At the GGA-PBEsol level, MgRh<sub>2</sub>PdB (No. 123) shows an electronic DOS in a window of about ±0.4 eV centered on the Fermi energy of 0.766 states/eV per atom.
At the LDA level, WAl<sub>4</sub> (No. 8) shows an electronic DOS in a window of about ±0.4 eV centered on the Fermi energy of 0.334 states/eV per atom.
At the rVV10 level, a two-dimensional (2D) nanosheet of SnTeS<sub>4</sub> (No. 10) (number of layers: 4) shows a conduction band minimum below the vacuum level of 5.6 eV.
According to GGA-PBEsol, LiCaBi (100) (No. 62) (3.8 Å thick film) has an ionization potential (IP) of 3.0 eV.
At the GGA-PBEsol level, LaPdPb (10-10) (No. 189) (6.7 Å thick film) shows an E<sub>vac</sub> − E<sub>F</sub> of 3.0 eV.
At the PET-OMat-S (machine-learned potential) level, B19 WIr (001) (No. 51) (9.6 Å thick film) shows a γ<sub>surf</sub> of 2.5 J m-2.
At the r²SCAN level, In substituting for Hg in Mg3HgTe4 (P-43m) (1 in 4) shows a substitutional energy of 0.2 eV.
According to GGA-PBEsol, Cu<sub>2</sub>FeAlO<sub>4</sub> (10-10) (No. 164) (7.3 Å thick film) (remark: doubtful: the run may have ended in a false, metastable or unconverged electronic or spin state) has a γ<sub>surf</sub> of 0.9 J m-2.
At the HSE level, Li<sub>5</sub>GaS<sub>4</sub> (No. 11) shows a length of lattice vector a of 6.234 Å, a cell parameter along the b axis of 7.796 Å and a c of 6.879 Å.
At the rMS-RPBEl level, SrCaRhGa (No. 160) (remark: doubtful) shows a ⟨v<sub>F</sub>⟩ of 4.091 10⁵ m/s.
According to GGA-PBEsol, Sc<sub>6</sub>SiS<sub>5</sub> (No. 12) (remark: without LO-TO splitting) has a highest optical phonon frequency at Γ of 383 cm-1.
According to rev-vdW-DF2, Ir<sub>2</sub>Pt (No. 164) has an electronic DOS in a window of about ±0.2 eV centered on the Fermi energy of 1.191 states/eV per atom and a ⟨v<sub>F</sub>⟩ of 4.778 10⁵ m/s.
At the PET-OMAD-S+D3(BJ) (machine-learned potential) level, ordered Sb<sub>2</sub>SSe<sub>0.5</sub>Te<sub>1.5</sub> (No. 8) shows a lowest zone-centre optic mode frequency (negative when imaginary) of 39.55 cm-1.
According to r²SCAN, the (001) surface of NiCu (I41/amd) (8.7 Å film) has a net spin moment of 0.3 μ_B/atom.
According to r²SCAN, the (100) surface of SrVCoP2 (I-4m2) (7.6 Å film) has an electronic DOS in a window of about ±0.2 eV centered on the Fermi energy of 0.535 states/eV per atom, a spin polarization ratio near the Fermi energy of 2.32 % and a largest local magnetic moment (spin contribution) of 1.600 μ_B.
According to r2SCAN+D3(BJ)-ATM, Cu<sub>2</sub>SiSe<sub>3</sub> (100) (No. 44) (11.7 Å thick film) has a conduction band minimum below the vacuum level of 4.7 eV.
According to rMS-RPBEl, a neutral Al vacancy (site 4 of 7) in Al7P2As3Sb2 (R3m) (56-atom cell, from the pure elements) (remark: doubtful: it includes the strain energy of another functional's geometry) has a formation energy E<sub>f</sub> of 3.8 eV.
At the r²SCAN level, LaRhNiSnAs (101) (No. 129) (11.9 Å thick film) shows an E<sub>vac</sub> − E<sub>F</sub> of 3.2 eV.
At the r2SCAN+rVV10 level, a neutral Tc-site vacancy (VTc) in technetium tribromide (TcBr<sub>3</sub>) (No. 59) (Br-rich limit, 32-atom supercell) shows a formation energy E<sub>f</sub> of -1.4 eV.
At the GGA-PBEsol level, Nb<sub>3</sub>Ga<sub>2</sub>C (001) (No. 213) (7.0 Å thick film) shows an E<sub>vac</sub> − E<sub>F</sub> of 3.9 eV.
According to HSE, a Sb substitutional on S (SbS) in ordered ZnS<sub>0.25</sub>Se<sub>0.75</sub> (No. 215) (1 out of 4) (remark: doubtful: it includes the strain energy of another functional's geometry) has a substitutional energy of 3.2 eV.
At the r²SCAN level, Mn substituting for Ti (14-fold site) in Ti5Ni3 (P4/mmm) (1 in 20) shows a substitutional energy of 1.0 eV.
According to r2SCAN+D3(BJ)+SOC, BaHg<sub>2</sub> (110) (No. 74) (10.8 Å thick film) has an electronic DOS in a window of about ±0.2 eV centered on the Fermi energy of 0.701 states/eV per atom.
At the r2SCAN+SOC level, TiPdIn (P63/mmc) shows an electronic DOS in a window of about ±0.4 eV centered on the Fermi energy of 0.708 states/eV per atom.
According to r²SCAN, a Cd substitutional on Pt (CdPt) in Pt<sub>2</sub>Si<sub>3</sub> (No. 194) (1 out of 12) has an electronic DOS in a window of about ±0.4 eV centered on the Fermi energy of 0.262 states/eV per atom.
At the GGA-PBEsol level, RuPt (11-20) (No. 187) (5.5 Å thick film) shows an electronic DOS in a window of about ±0.2 eV centered on the Fermi energy of 1.659 states/eV per atom.
At the RPA@r2SCAN level, Nb2MoWB2 (Pm) shows a formation energy referenced to the Cmcm phases of NbMoB and NbWB of -0.252 meV/atom.
According to GGA-PBEsol, Mn substituting for Ta in TaZn3 (P4/mmm) (1 in 8) has an electronic DOS in a window of about ±0.4 eV centered on the Fermi energy of 0.304 states/eV per atom, a spin polarization ratio near the Fermi energy of 7.93 %, a total magnetization of the cell of 3.201 μ_B and a largest local magnetic moment (spin contribution) of 3.099 μ_B.
At the vdW-DF-C09 level, a Cl substitutional on As (ClAs) in chalcopyrite magnesium silicon arsenide (5% Cl doping) shows a calculated largest spacing between adjacent energy levels near the Fermi level of 1.046 eV and a calculated energy separation between the highest filled and lowest empty states of 1.046 eV. In experiments on undoped MgSiAs2 (I-42d), the optical gap is 1.83 eV (at an unstated temperature).
According to GGA-PBEsol, the (100) surface of YRh2GaSi (P4/nmm) (8.1 Å film) has a γ<sub>surf</sub> of 1.7 J m-2.
At the GGA-PBEsol level, neutral Ta on the Co site (TaCo) (site 3 of 3) in TaMoCo<sub>4</sub> (No. 12) (supercell of 36 atoms) (remark: doubtful: it relaxed to a cell whose proportions differ from the given one's by over 8%) shows an electronic DOS in a window of about ±0.4 eV centered on the Fermi energy of 1.357 states/eV per atom, a spin polarization ratio near the Fermi energy of -2.76 %, a total magnetization of the cell of 1.856 μ_B and a largest local magnetic moment (spin contribution) of 0.176 μ_B.
According to GGA-PBEsol, SrPdTe (11-20) (No. 187) (6.9 Å thick film) has an ionization potential (IP) of 4.0 eV.